Task: estimate the GGA-PBEsol result for MgScAu [P-62m].
Answer: energy of formation -0.61 eV per atom

Measurements on unstrained PtMn (P4/mmm) find a = 2.726, c = 3.712 Å (diffraction).
Q: What does GGA-PBEsol give for PtMn [P4/mmm] (+2.25% uniaxial strain along [100]) (remark: doubtful: the run may have ended in a false, metastable or unconverged electronic or spin state)?
A: The lattice constant c is 3.647 Å.

Q: What does SCAN give for NaAlSiSe<sub>4</sub> [I-4, No. 82]?
A: The hole mass (harmonic mean over directions) is 1.237 m_e.

Task: estimate the GGA-PBEsol result for cubic zinc peroxide (uniaxially strained by -3% along [111]).
Answer: energy relative to the unstrained cell 4.989 meV/atom and uniaxial stress, positive in tension -5.170 GPa

Task: estimate the AM05 result for VFeIr2 [Pmmm].
Answer: density of states within about 0.2 eV of the Fermi level 1.062 states/eV per atom, mean Fermi velocity 3.391 10⁵ m/s, spin polarisation near the Fermi level -0.90 % and largest spin moment on one atom 2.131 μB

Q: What does rSCAN give for magnesium acetylide [P4<sub>2</sub>/mnm, No. 136] (under biaxial strain of +0.75% in the (110) plane) (remark: doubtful)?
A: The hole mass (harmonic mean over directions) is 1.433 m_e.

Task: estimate the r²SCAN result for Hf2ZrNi4As4 [I-42m].
Answer: volume 17.2 Å³ per atom

Q: What does PET-OMat-S (machine-learned potential) give for Ni<sub>6</sub>Ge<sub>2</sub>Si [P-62m, No. 189]?
A: The bulk modulus is 144 GPa.

Task: estimate the r2SCAN-L result for Sr4NbSb3O14 [Cm] (-1% biaxial strain in the (001) plane).
Answer: computed smallest direct gap 1.173 eV

Q: What does GGA-PBEsol give for Co<sub>5</sub>Pt<sub>2</sub> [C2/m, No. 12]?
A: The density is 13.58 g/cm³, the mean distance to the nearest neighbour is 2.529 Å, the lattice constant a is 8.131 Å, the lattice constant b is 3.611 Å, the lattice constant c is 5.767 Å and the β of the conventional cell is 98.44 °.

Task: estimate the GGA-PBEsol result for Cs<sub>2</sub>TlCl<sub>5</sub> [I4mm, No. 107] (uniaxially strained by -0.75% along [110]).
Answer: mean electron mass 0.60 electron masses

Q: What does TASK give for TaReTe<sub>4</sub> [Pmma, No. 51]?
A: The mean electron mass is 1.17 electron masses.

Task: estimate the vdW-DF3-opt1 result for BaPbTiSe<sub>4</sub> [P2<sub>1</sub>/m, No. 11] (remark: doubtful).
Answer: mean electron mass 0.64 electron masses

Q: What does HSE give for Si<sub>2</sub>CN<sub>4</sub> [Aea2, No. 41] (under biaxial strain of -4.5% in the (010) plane)?
A: The mean electron mass is 0.75 electron masses.

Q: What does mTASK give for argyrodite Li<sub>6</sub>PO<sub>5</sub>Cl?
A: The computed smallest direct gap is 9.376 eV.

Q: What does r²SCAN give for CsAlSe2 [C2/c] (on the lattice of CsGaSe2)?
A: The mean distance to the nearest neighbour is 2.751 Å and the mean distance from the Al site to its 4 nearest neighbours is 2.401 Å.